Simulation summary

Br2FNaSn (P4/mmm, no. 123); PET-MAD-S 1.6 (machine-learned potential); shear modulus (Hill average): 8.84 GPa; Young's modulus (Hill average): 23.97 GPa; elastic constant C11: 59.79 GPa; elastic constant C12: 12.50 GPa; elastic constant C13: 3.47 GPa; elastic constant C33: 92.54 GPa
C15 Al2Ca (Fd-3m, no. 227); PET-OMAD-S (machine-learned potential); shear modulus (Hill average): 36.46 GPa; Young's modulus (Hill average): 89.39 GPa; elastic constant C11: 103.8 GPa; elastic constant C12: 29.62 GPa; elastic constant C44: 36.07 GPa; Poisson's ratio (Hill average): 0.226 [observed: Young's modulus = 85.5 GPa (nanoindentation), C11 = 97 GPa]
Al2Ga3InP6 (P3m1, no. 156); MACE-MPA-0 (machine-learned potential); shear modulus (Hill average): 40.06 GPa; Young's modulus (Hill average): 103.3 GPa; elastic constant C11: 141.9 GPa; elastic constant C12: 55.52 GPa; elastic constant C13: 46.92 GPa; elastic constant C33: 153.5 GPa
scandium tantalate (Pc, no. 7); SevenNet-l3i5 (machine-learned potential); shear modulus (Hill average): 66.07 GPa; Young's modulus (Hill average): 166.9 GPa; Poisson's ratio (Hill average): 0.263; longitudinal speed of sound in a polycrystal: 5.370 km/s; transverse speed of sound in a polycrystal: 3.044 km/s; elastic Debye temperature: 449.7 K
CN2Nb3 (Immm, no. 71); PET-OMat-S (machine-learned potential); shear modulus (Hill average): 144.0 GPa; Young's modulus (Hill average): 368.2 GPa; Poisson's ratio (Hill average): 0.279; longitudinal speed of sound in a polycrystal: 7.742 km/s; transverse speed of sound in a polycrystal: 4.288 km/s; elastic Debye temperature: 634.4 K
Al2Ga2NP3 (Pm, no. 6); PET-MAD-S 1.6 (machine-learned potential); shear modulus (Hill average): 62.10 GPa; Young's modulus (Hill average): 154.2 GPa; highest zone-centre vibration of the computed cell: 593.2 cm⁻¹; energy relative to the C2 order: 0.336 meV/atom; Poisson's ratio (Hill average): 0.242; Vickers hardness (empirical estimate): 9.377 GPa
Ga4Te2SeS (P3m1); MACE-MPA-0+D3(BJ) (machine-learned potential); shear modulus (Hill average): 17.43 GPa; Young's modulus (Hill average): 44.53 GPa; elastic constant C11: 74.25 GPa; elastic constant C12: 24.28 GPa; elastic constant C13: 15.77 GPa; elastic constant C33: 48.80 GPa
GaN (Fm-3m), on the lattice of AlN; DFT-PBEsol; shear modulus (Hill average): 229.6 GPa; Young's modulus (Hill average): 578.0 GPa; elastic constant C11: 665.8 GPa; elastic constant C12: 266.7 GPa; elastic constant C44: 252.0 GPa [observed: unstrained GaN (P63mc): shear modulus = 123 GPa (isotropic average of measured elastic constants), Young's modulus = 295 GPa (nanoindentation)]